Computed values

wurtzite InN; revPBE+D3(BJ); average volume per atom 16 Å3/atom [measured: volume 15.39 Å³/atom (diffraction)]
B1 NaBr, +1.5% (111) biaxial strain, out-of-plane dimension fixed; PBE; calculated bandgap energy 4.0 eV [measured: unstrained NaBr (NaCl structure, Fm-3m): band gap 7.5 eV (approximate value)]
FeNbSe4 (space group Cm), +1% biaxial strain in the (100) plane, other dimensions held; LDA (remark: doubtful: it includes the strain energy of another functional's geometry); strain energy Es 4.127 meV atom⁻¹
GaAlO3 (space group Cm, monoclinic), uniaxial strain ε = +1.5% along [001]; PBEsol; orientationally averaged effective hole mass (harmonic average) 3.284 m_e; strain energy Es 1.577 meV atom⁻¹; uniaxial normal stress (compression negative) 3.595 GPa
γ-Si3N4 (space group Fd-3m, cubic); PET-OMat-S+D3(BJ) (machine-learned potential); average volume per atom 8 Å3/atom [measured: Si3N4 (P63/m): volume 10.42 Å³/atom (diffraction)]
TaCrC2 (space group R-3m, rhombohedral); MACE-MPA-0 (machine-learned potential) (remark: without LO-TO splitting); highest Γ-point phonon frequency 600 cm⁻¹
SnGe3 (space group R3m); GFN1-xTB (tight binding); average volume per atom 26 Å3/atom
MoS2, 2D sheet, -1.6% in-plane uniaxial strain perpendicular to the shortest lattice vector; PBE; CBM depth below vacuum 4.2 eV